According to PBEsol, orthorhombic Li2SiS3 (Imm2) (remark: without LO-TO splitting) has a highest Γ-point phonon frequency of 591 cm^-1.
According to r2SCAN, orthorhombic SnPd3 (Pmmn) has a lowest zone-center optical phonon frequency (negative if imaginary) of 64.29 cm^-1.
According to r2SCAN, orthorhombic MoNb2O8 (Cmm2) has a conduction-band effective mass of 1.53 m0.
According to DD-r²SCANH, orthorhombic Bi4Te3S3 (Pmn21) (shear strain of +1.5% between the [010] and [100] directions) has a calculated lowest direct band-gap energy E_dir of 1.261 eV. In the lab, unstrained Bi2Te1.5S1.5 (alloy, R-3m) shows a band gap of 0.2 eV (ARPES at 10-80 K).
At the r2SCAN level, cubic YPtSb (yttrium platinum antimonide) (F-43m) (-1.5% [111] uniaxial strain) shows a lattice parameter a of 6.571 Å, a ρ of 9.499 g cm⁻³, an average distance from each atom to its closest neighbor of 2.816 Å, a shortest Y nearest-neighbour distance of 2.828 Å, a distance from Y to its farthest first-shell neighbor of 2.851 Å and an average transverse strain of 0.440 %. In the lab, unstrained YPtSb (MgAgAs type, F-43m) shows a = 6.538 Å.
According to r2SCAN, orthorhombic IrTi5 (Cmmm) has a ρ of 7.478 g cm⁻³, an average distance from each atom to its closest neighbor of 2.697 Å, a lattice parameter a of 4.520 Å, a b of 9.363 Å, a unit cell dimension c of 4.529 Å and a mean bond length between the Ti site and its 8 nearest neighbours of 2.759 Å.
At the EAM (force field) level, trigonal AlCuNiZr (P-3m1) shows a lowest zone-center optical phonon frequency (negative if imaginary) of 88.96 cm^-1.
According to SOGGA, tetragonal AgIrBa2C (P4/mmm) has an atomic volume of 25.3 Å3/atom.
At the GAM level, Sn2Ge3C (Cm) shows an enthalpy of formation of 0.43 eV atom⁻¹.
According to r²SCAN-L, rhombohedral ZrSn2Se6 (R-3) has a calculated lowest direct band-gap energy E_dir of 0.616 eV.
According to HSE06, Pb4SnTe5 (C2/m) has an atomic volume of 34.1 Å3/atom.
At the HISS level, monoclinic Ga2InBAs3P (Cm) shows a calculated lowest direct band-gap energy E_dir of 1.079 eV.